Computed values

When olivine-type Mg₂GeSe₄ is calculated with revPBE, the calculated least direct gap is 1.54 eV. Experiment gives it a band gap of 2.02 eV (orthorhombic, single crystal). When tetragonal lithium hydroxide (LiOH) in P4/nmm is calculated with HSE06, the calculated least direct gap is 5.80 eV. When tetragonal zinc tin antimonide (ZnSnSb₂) in I-42d is calculated with r2SCAN0, the calculated least direct gap is 1.35 eV. Experimentally, it has a band gap of 0.4 eV (chalcopyrite). When rock salt sodium bromide (on the r2SCAN+rVV10 structure) is calculated with PBEsol-1/2, the calculated least direct gap is 6.49 eV. In experiments on NaBr (Fm-3m), the band gap is 7.5 eV (NaCl structure, approximate value). When monoclinic tricalcium tungstate (Ca₃WO₆) in P2₁/c is calculated with RPBE, the calculated least direct gap is 3.41 eV. When SmNbO4 in C2/c is calculated with PBEsol (remark: 4f levels left out), the calculated least direct gap is 3.75 eV. Experiment gives it a band gap of 4.95 eV (monoclinic fergusonite, powder, UV-vis diffuse reflectance). We ran revPBE+D3 on monoclinic Na₂In₂GeSe₆ in Cc and found that its calculated least direct gap is 1.40 eV. In experiments on it, the band gap is 2.47 eV (powder, UV-vis-NIR diffuse reflectance). When Cu2MgSiS4 in Pmn21 is calculated with HSEsol, the calculated least direct gap is 3.08 eV. In the lab, it shows a band gap of 3.2 eV (orthorhombic). When columbite calcium metaniobate (on the r2SCAN structure) is calculated with G₀W₀@HSE06, the calculated least direct gap is 6.29 eV. We ran r2SCAN-L on trigonal BaCu₂GeS₄ in P3₁21 and found that its calculated least direct gap is 1.22 eV. In experiments on it, the band gap is 2.47 eV (powder). When orthorhombic titanium oxybromide (TiOBr) in Pmmn (on the r2SCAN+U+rVV10 structure) is calculated with G₀W₀@r2SCAN, the calculated least direct gap is 1.68 eV. As measured, TiOBr (Pmmn) has a band gap of 2.0 eV (single crystal, transmittance edge). When CaSiN2 in Pbca is calculated with revPBE+D3, the calculated least direct gap is 3.70 eV. As measured, it has an optical gap of 4.16 eV (orthorhombic, approximate value, diffuse reflection spectrum). When FeSi-type osmium monosilicide is calculated with RPBE, the calculated least direct gap is 0.55 eV. In experiments on OsSi (P213), the band gap is 0.34 eV (cubic FeSi type, 300 K). We ran r2SCAN+D4 on monoclinic Pb₃Bi(PO₄)₃ in Cc and found that its calculated least direct gap is 4.36 eV. When gallium antimonide (GaSb) is calculated with PBE0, the calculated least direct gap is 1.34 eV. As measured, it has a band gap of 0.7 eV (sphalerite). We ran G₀W₀@HSE06 on Ruddlesden-Popper Ba₃Zr₂S₇ in P4₂/mnm (on the r2SCAN+rVV10 structure) and found that its calculated least direct gap is 2.11 eV. In the lab, it shows a band gap of 1.28 eV (single crystal, 295 K, photoluminescence peak). We ran DD-RSH-CAM with spin-orbit coupling on tetragonal cadmium telluromolybdate (CdMoTeO₆) in P-42₁m (on the r2SCAN+rVV10 structure) and found that its calculated least direct gap is 5.32 eV. In the lab, it shows a band gap of 3.59 eV (tetragonal). When orthorhombic KAg₁₁V₄O₁₆ in Pbca (on the r2SCAN structure) is calculated with G₀W₀@r2SCAN, the calculated least direct gap is 2.12 eV. When orthorhombic thallium tetrathiophosphate (Tl₃PS₄) in Pnma (on the r2SCAN+rVV10 structure) is calculated with G₀W₀@HSE06, the calculated least direct gap is 3.24 eV. In experiments on it, the band gap is 2.2 eV (from P K emission and absorption edges, error 0.3 eV, X-ray emission and absorption). We ran B3LYP on cubic carbon (C) in Fd-3m and found that its calculated least direct gap is 7.43 eV. Experiment gives it a smallest direct gap of 7.3 eV (diamond). When cubic zirconium tungstate in P2₁3 is calculated with rev-vdW-DF2, the calculated least direct gap is 3.71 eV. When it is measured, the optical gap is 4.0 eV (at an unstated temperature). When tetragonal copper iron selenide (CuFeSe₂) in P-42m is calculated with r2SCAN, the calculated least direct gap is 0.82 eV. When cotunnite-type stannous chloride (on the r2SCAN+rVV10 structure) is calculated with G₀W₀@r2SCAN, plus r2SCAN's shift by spin-orbit coupling, the calculated least direct gap is 4.96 eV. When SnCl2 (Pnma) is measured, the band gap is 3.9 eV (300 K, diffuse reflectance). When orthorhombic MgTe₂O₅ in Pbcn is calculated with HSEsol, the calculated least direct gap is 3.29 eV.